When Si3GeSn2 (I-4m2) is calculated with DFT (PBEsol), the volume per atom is 25.0 Å³ per atom.

We ran DFT-LDA on a neutral H interstitial in AlVC2 (P63mc) (32-atom cell, from the pure elements) (remark: doubtful: it includes the strain energy of another functional's geometry) and found that its defect formation enthalpy ΔH_f is -0.12 eV.

When the (11-20) surface of Ge5SiC2 (P3m1) (5.4 Å film) is calculated with PET-OMAD-S (machine-learned potential), the specific surface energy is 0.79 J/m^2.

When Na(Ca) in CaMgZn4As4 (P2/m) (1 in 4) is calculated with DFT (PBE) (remark: doubtful: it includes the strain energy of another functional's geometry), the substitutional energy is 1.59 eV.

We ran HSEsol on a two-dimensional (2D) nanosheet of ZrSnS4 (C2/m) (1 layer) and found that its computed minimum direct energy gap is 1.692 eV.

When the (100) face of ZrGa3 (I4/mmm) (3.9 Å film) is calculated with DFT (PBEsol), the electronic density of states near the Fermi level (within about 0.2 eV) is 0.722 states/eV per atom.

When the (10-10) surface of L11 NiCu (R-3m) (4.3 Å film) is calculated with SevenNet-l3i5 (machine-learned potential), the specific surface energy is 1.81 J/m^2.

When MoSi3C4 (P3m1) is calculated with PET-OMat-S (machine-learned potential), the ΔH_f is 0.02 eV/atom.

When Al6SbPAs4 (Cm) is calculated with DFT (PBE), the unit-cell parameter a is 7.063 angstrom, the b lattice parameter is 12.26 angstrom, the lattice parameter c is 4.087 angstrom, the volumetric mass density is 3.532 g/cm³, the average distance from each atom to its closest neighbor is 2.461 angstrom and the average distance between P and its 4 nearest neighbours is 2.419 angstrom.

When P(O) (next to 1 Hf and 2 Ti) in Hf3Ti3N4O6 (Amm2) (1 in 18) is calculated with DFT-LDA, the M_tot per cell is 1 Bohr magnetons and the maximum spin magnetic moment on a single atom is 0.229 Bohr magnetons.

When TiSSe (P-3m1) is calculated with DFT-LDA (remark: doubtful), the electronic density of states near the Fermi level (within about 0.4 eV) is 0.329 states/eV per atom.

When NiSn4 (Ccce) is calculated with DFT (PBEsol), the ΔH_f is -0.16 eV/atom.

We ran DFT-LDA on a (11-20) film of Li (about 8 Å thick, with Y for the outermost Li) and found that its WF is 3.22 eV.

We ran DFT (PBEsol) on the (11-20) face of 2H-SiC (4.6 Å film, hydrogen-capped) and found that its electron affinity (EA) is 1.94 eV.

When Ge(Si)^{0} in ordered BaGe0.5Si0.5 (Amm2) (28-atom cell, from the pure elements) is calculated with PET-MAD-S 1.6 (machine-learned potential), the defect formation enthalpy ΔH_f is -0.41 eV.

We ran DFT-LDA on the (100) face of Ga3AsSb2 (I-4m2) (6.3 Å film) (remark: doubtful) and found that its WF is 4.84 eV.

When the (001) face of ZrSi2-type HfGe2 (5.6 Å film) is calculated with DFT (PBE), the WF is 4.11 eV.

When a two-dimensional (2D) nanosheet of WMoS2Se2 (Pm) (3 layers) is calculated with PET-OMAD-S+D3(BJ) (machine-learned potential), the energy of cleavage is 0.92 J/m^2.

We ran r2SCAN+rVV10 on a two-dimensional (2D) nanosheet of ReAg2Cl6 (R-3) (2 layers) and found that its maximum spin magnetic moment on a single atom is 2.455 Bohr magnetons.

We ran PET-MAD-S 1.6 (machine-learned potential) on chalcopyrite AgGaSe2 (I-42d) and found that its volume per atom is 24.9 Å³ per atom. When it is measured, the volume is 24.26 Å³/atom (diffraction).

When the (11-20) face of In2GaPAs2 (P3m1) (8.4 Å film) is calculated with DFT (r2SCAN), the ionization energy is 5.29 eV.

We ran PBE0@PBE on Al(Ga)^{0} (site 2 of 5) in Ga5AlPAs5 (Pm) (24-atom cell) and found that its computed widest DOS gap near the Fermi level E_F is 2.100 eV and its computed energy gap between occupied and unoccupied states is 2.100 eV.

We ran DFT (PBEsol) on the (0001) face of hcp Cu (16.5 Å film) and found that its electronic density of states near the Fermi level (within about 0.2 eV) is 0.340 states/eV per atom.

We ran DFT-LDA on Ga substituting for Al in ScAlO3 (R3c) (1 in 8) (remark: doubtful: it includes the strain energy of another functional's geometry) and found that its substitutional energy is 3.33 eV.

We ran DFT (PBE) on the (010) face of MnFe2Co (Imm2) (4.0 Å film) and found that its maximum spin magnetic moment on a single atom is 3.328 Bohr magnetons.

When a neutral Ta vacancy in M'-YTaO4 (P2/c) (24-atom cell) is calculated with WC (remark: doubtful), the M_tot per cell is 5 Bohr magnetons.

We ran DFT (PBE) on the (111) face of L12 NbZn3 (4.5 Å film) and found that its electronic density of states near the Fermi level (within about 0.2 eV) is 0.889 states/eV per atom.

When ScIn3O6 (R3) is calculated with DFT (PBEsol), the ΔH_f is -2.14 eV/atom.

We ran DFT (PBEsol) on the (110) surface of stishovite (SiO2) (P42/mnm) (5.9 Å film) and found that its computed minimum direct energy gap is 4.082 eV. Measurements on bulk SiO2 (P42/mnm) find an optical gap of 8.75 eV (single crystal, 290 K, optical absorption threshold).

We ran DFT (r2SCAN) on P(Se) (site 3 of 3) in ordered ZnS0.5Se0.5 (P3m1) (16.7% P) (remark: doubtful: the moment doesn't fit the electron count, so bands are partly filled on this k-mesh) and found that its M_tot per cell is 0.535 Bohr magnetons and its maximum spin magnetic moment on a single atom is 0.186 Bohr magnetons.

When a neutral Zr vacancy in HfZrTi2N4 (Pmm2) (32-atom cell, from the pure elements) is calculated with DFT (PBE) (remark: doubtful: it includes the strain energy of another functional's geometry), the defect formation enthalpy ΔH_f is 3.24 eV.

When TiMo3CN3 (P3m1) is calculated with DFT (PBE), the electronic density of states near the Fermi level (within about 0.4 eV) is 0.506 states/eV per atom.